Calculated properties

- CoCuPt2 in Pmmm: r²SCAN (remark: without LO-TO splitting) maximum zone-center phonon frequency (no LO-TO splitting) 228 cm^-1
- Cd2SSe2Zn in P3m1: PBEsol lowest zone-centre optic mode frequency (negative when imaginary) 23.51 cm^-1
- AuNiTaTi in P4mm: r²SCAN-L cell volume per atom 15.6 A^3/atom
- Nb7Ta2 in C2/m, +2% biaxial strain in the (100) plane: vdW-DF3-opt2 average DOS within approximately ±0.2 eV of the Fermi level 1.456 states/eV per atom
- BaO3Pd in P6_3mc, -2.4% uniaxial strain along [11-20]: r²SCAN lowest zone-centre optic mode frequency (negative when imaginary) 74.31 cm^-1, ⟨ε∞⟩ 5.362, orientationally averaged refractive index in the long-wavelength limit 2.316
- O3RuTi in R-3: HSE06 cell volume per atom 10.3 A^3/atom
- KPbSb in P4/nmm: PBEsol (remark: without LO-TO splitting) maximum zone-center phonon frequency (no LO-TO splitting) 105 cm^-1
- NbAs in I41md, +2% biaxial strain in the (110) plane: PBEsol+DMFT calculated energy gap 0.00 eV; vs experimental value: unstrained NbAs (I41md): band gap = 0 eV (a metal, no gap)
- Ag2LaLi4 in I4/mmm: r²SCAN calculated energy gap 0.00 eV
- Hf2Se8SnZr in P3m1, +2.4% shear strain between [11-20] and [0001]: HSE06+D3(BJ) calculated direct band gap 1.708 eV
- CuGaIrPd in F-43m, +1% biaxial strain in the (001) plane: HSE06 (remark: without LO-TO splitting) maximum zone-center phonon frequency (no LO-TO splitting) 213 cm^-1
- BaCaO6SrW in F-43m, on the lattice of BaSrCaSeO6: HSE06+BSE EB of the lowest-lying direct exciton 1.080 eV, photon energy of the first optically allowed exciton resonance 3.917 eV, RI at 589 nm (incl. excitons) 2.150
- CrNi5 in Cmmm: HSE06 average DOS within approximately ±0.2 eV of the Fermi level 0.319 states/eV per atom, spin polarization near EF -37.36 %, maximum spin magnetic moment on a single atom 3.309 μ_B
- CdNi4Sb in C2/m: LDA (remark: doubtful) cell volume per atom 12.9 A^3/atom
- AlHf2Pt2Sb in I-42d: PET-OMAD-S (machine-learned potential) heat of formation -0.99 eV per atom
- Cs2FI3V in Immm, +1% uniaxial strain along [010]: r²SCAN maximum spin magnetic moment on a single atom 2.457 μ_B, strain energy 0.430 meV/atom, uniaxial tensile stress (negative in compression) 0.366 GPa
- pyrochlore O7Sc2Si2, -1% biaxial strain in the (111) plane: PBEsol (remark: without LO-TO splitting) maximum zone-center phonon frequency (no LO-TO splitting) 883 cm^-1
- BaCaLi2P2 in P-3m1: PBEsol bulk modulus 48 GPa
- BiLiSr in P4/nmm: LDA cell volume per atom 27.5 A^3/atom
- C6CrMoSi4 in P3m1: BLYP average DOS within approximately ±0.4 eV of the Fermi level 0.266 states/eV per atom, spin polarization near EF 10.71 %, maximum spin magnetic moment on a single atom 1.988 μ_B
- CdCoNiPb in F-43m, on the lattice of CdRhNiPb: r²SCAN mean NN distance 2.785 Å, Co-site bond length averaged over the 8 nearest neighbours 2.785 Å
- GeHf2PtS8 in C2/m: MACE-MPA-0 (machine-learned potential) (remark: without LO-TO splitting) maximum zone-center phonon frequency (no LO-TO splitting) 325 cm^-1
- ordered YTe0.5Se0.5 in R3m: r²SCAN (remark: doubtful) Fermi-surface average of vF 2.936 10⁵ m/s
- RuPtCuAl3 in I4/mmm: PBEsol average DOS within approximately ±0.4 eV of the Fermi level 0.249 states/eV per atom, arithmetic mean of the Voigt and Reuss shear moduli 95.54 GPa, VRH Young's modulus 244.2 GPa, frequency of the highest optical mode at Γ in the computed cell 381.8 cm^-1, νH 0.278, longitudinal wave velocity of the polycrystalline aggregate 5.821 km/s